Simulation summary

Formula  Symmetry  System  Functional  Remark  Result  measured
RbAg2PS2Se2  C2, monoclinic  neutral Se_S center, 32-atom simulation cell  LDA  -  theoretical largest eigenvalue gap in the neighborhood of the Fermi level 0.639 eV; theoretical energy gap between occupied and unoccupied states 0.639 eV  -
AlSCl  P21/m, monoclinic  Hg_Al center, sublattice concentration 1/8  HSE06+D3(BJ)  -  theoretical largest eigenvalue gap in the neighborhood of the Fermi level 3.054 eV; theoretical energy gap between occupied and unoccupied states 0.941 eV; net μ_spin per cell 1 μ_B; largest on-site spin moment 0.538 μ_B  -
InAl4P2As3  I-4m2  -  DD-r²SCANH  -  theoretical largest eigenvalue gap in the neighborhood of the Fermi level 2.185 eV; theoretical energy gap between occupied and unoccupied states 2.185 eV  -
Mg2CdHg4Te7  R3m, rhombohedral  -  HSE06  -  theoretical largest eigenvalue gap in the neighborhood of the Fermi level 0.581 eV; theoretical energy gap between occupied and unoccupied states 0.581 eV  -
RbGeF2Cl  P21/m, monoclinic  neutral Ar_i center, 40-atom simulation cell  HSE06  -  theoretical largest eigenvalue gap in the neighborhood of the Fermi level 4.558 eV; theoretical energy gap between occupied and unoccupied states 4.558 eV  -
Zn8S5SeTe2  P3m1, trigonal  neutral Va_Zn center (site 3 of 8), 48-atom simulation cell  HSE06  -  theoretical largest eigenvalue gap in the neighborhood of the Fermi level 1.135 eV; theoretical energy gap between occupied and unoccupied states 0.000 eV; largest on-site spin moment 0.110 μ_B  -
Ba4GeTeI2  P2/m  -  r²SCANh  -  theoretical largest eigenvalue gap in the neighborhood of the Fermi level 0.545 eV; theoretical energy gap between occupied and unoccupied states 0.545 eV  -
NaAgF4  Fmmm, orthorhombic  Ca_Na center, sublattice concentration 1/4  RS-DDH  doubtful: the moment doesn't fit the electron count, so bands are partly filled on this k-mesh  theoretical largest eigenvalue gap in the neighborhood of the Fermi level 4.078 eV; theoretical energy gap between occupied and unoccupied states 0.000 eV; net μ_spin per cell 0.500 μ_B; largest on-site spin moment 0.184 μ_B  -
Ti3Si5C8  R3m  Ge substituting for Si (site 1 of 5), 5% Ge  r2SCAN  -  theoretical largest eigenvalue gap in the neighborhood of the Fermi level 1.129 eV; theoretical energy gap between occupied and unoccupied states 1.129 eV  -
Cd3Zn3Se5Te  P3m1, trigonal  -  HSE06  -  theoretical largest eigenvalue gap in the neighborhood of the Fermi level 1.386 eV; theoretical energy gap between occupied and unoccupied states 1.386 eV  -
MgZn3Si2O8  C2, monoclinic  neutral Va_Si center, 28-atom simulation cell  r²SCANh  doubtful  theoretical largest eigenvalue gap in the neighborhood of the Fermi level 2.268 eV  -
MgCd2S2Te  P3m1, trigonal  neutral Va_Cd center (next to 4 S), 24-atom simulation cell  HSE06  -  theoretical largest eigenvalue gap in the neighborhood of the Fermi level 1.872 eV; theoretical energy gap between occupied and unoccupied states 0.000 eV  -
Cs4AuH3  Pmmm  Ag substituting for Au, 1 in 4  B3PW91  -  theoretical largest eigenvalue gap in the neighborhood of the Fermi level 2.468 eV; theoretical energy gap between occupied and unoccupied states 2.468 eV  -
Na2SrO2  P-3m1, trigonal  neutral Va_Na center, 45-atom simulation cell  PBEsol  -  theoretical largest eigenvalue gap in the neighborhood of the Fermi level 2.744 eV; theoretical energy gap between occupied and unoccupied states 0.000 eV  -
wurtz-stannite Cu2CdSiS4  -  Co_Si center, sublattice concentration 1/4  HSE03  -  theoretical largest eigenvalue gap in the neighborhood of the Fermi level 1.744 eV; theoretical energy gap between occupied and unoccupied states 0.000 eV; net μ_spin per cell 1 μ_B; largest on-site spin moment 2.216 μ_B  undoped Cu2CdSiS4 (orthorhombic, Pmn21): band gap 2.45 eV
SnSi7Ge8  P-42m  -  r2SCAN  -  theoretical largest eigenvalue gap in the neighborhood of the Fermi level 0.663 eV; theoretical energy gap between occupied and unoccupied states 0.663 eV  -
NaAg3HfS4  P-43m  neutral Ag-on-S antisite, 36-atom cell  HSE06  -  theoretical largest eigenvalue gap in the neighborhood of the Fermi level 2.172 eV; theoretical energy gap between occupied and unoccupied states 0.000 eV; net μ_spin per cell 1 μ_B; largest on-site spin moment 0.151 μ_B  -
YSc2AlN4  Cmmm  Se substituting for N (next to 1 Al, 4 Sc and 1 Y), 1 in 16  HSE06  -  theoretical largest eigenvalue gap in the neighborhood of the Fermi level 1.133 eV; theoretical energy gap between occupied and unoccupied states 0.000 eV  -
SiN2  Pa-3  Pt substituting for Si, 12.5% Pt  revM11  -  theoretical largest eigenvalue gap in the neighborhood of the Fermi level 10.43 eV; theoretical energy gap between occupied and unoccupied states 10.43 eV  -
MgLa2TiO6  P21/c, monoclinic  Sc_La center, sublattice concentration 1/8  r²SCANh  -  theoretical largest eigenvalue gap in the neighborhood of the Fermi level 4.642 eV; theoretical energy gap between occupied and unoccupied states 4.642 eV  -
Ga2Al2P3As  P1, triclinic  -  HSE06  -  theoretical largest eigenvalue gap in the neighborhood of the Fermi level 2.077 eV; theoretical energy gap between occupied and unoccupied states 2.077 eV  -
In2Ga5Sb7  I-4m2, tetragonal  -  HSE06  -  theoretical largest eigenvalue gap in the neighborhood of the Fermi level 0.476 eV; theoretical energy gap between occupied and unoccupied states 0.476 eV  -
Mg5ZnO6  R32  neutral Mg-on-Zn antisite, 48-atom cell  M05-2X  -  theoretical largest eigenvalue gap in the neighborhood of the Fermi level 7.970 eV; theoretical energy gap between occupied and unoccupied states 7.970 eV  -
eulytite (Bi4Si3O12)  -  -  r2SCAN  -  theoretical largest eigenvalue gap in the neighborhood of the Fermi level 4.574 eV; theoretical energy gap between occupied and unoccupied states 4.574 eV  optical gap 4.35 eV (single crystal, transmission cut-off wavelength)
ZnInF5  C2/c, monoclinic  Cl_F center (site 1 of 3), sublattice concentration 1/20  HSE06  -  theoretical largest eigenvalue gap in the neighborhood of the Fermi level 5.061 eV; theoretical energy gap between occupied and unoccupied states 5.061 eV  -
Li2MgI4  Cmmm  neutral I-on-Mg antisite, 42-atom cell  PBEsol  -  theoretical largest eigenvalue gap in the neighborhood of the Fermi level 2.267 eV; theoretical energy gap between occupied and unoccupied states 0.370 eV  -
Hg4Zn12Se11STe4  Cm, monoclinic  -  r2SCAN  -  theoretical largest eigenvalue gap in the neighborhood of the Fermi level 0.622 eV; theoretical energy gap between occupied and unoccupied states 0.622 eV  -
Ca3SiO  Imma  P substituting for O, 1 in 6  vdW-DF  -  theoretical largest eigenvalue gap in the neighborhood of the Fermi level 0.322 eV; theoretical energy gap between occupied and unoccupied states 0.000 eV  undoped Ca3SiO (Imma): band gap 0.87 eV (powder, diffuse reflectance)
HfZr2TiO8  C2/m, monoclinic  H_O center (next to 1 Hf and 2 Zr), sublattice concentration 1/24  DD-PBE0  -  theoretical largest eigenvalue gap in the neighborhood of the Fermi level 2.724 eV; theoretical energy gap between occupied and unoccupied states 1.737 eV; net μ_spin per cell 1 μ_B; largest on-site spin moment 0.753 μ_B  -
K2FeCuC6N6  P-1  -  r2SCAN  -  theoretical largest eigenvalue gap in the neighborhood of the Fermi level 3.293 eV; theoretical energy gap between occupied and unoccupied states 1.270 eV  -
BaAl4Se7  Pc, monoclinic  neutral Va_Al center (site 1 of 4), 24-atom simulation cell  DD-r²SCANH  doubtful  theoretical largest eigenvalue gap in the neighborhood of the Fermi level 1.522 eV  -
SrHfV2O8  P-1, triclinic  neutral Va_V center, 36-atom simulation cell  DD-PBE0  -  theoretical largest eigenvalue gap in the neighborhood of the Fermi level 4.106 eV; theoretical energy gap between occupied and unoccupied states 4.106 eV; net μ_spin per cell 1 μ_B; largest on-site spin moment 0.336 μ_B  -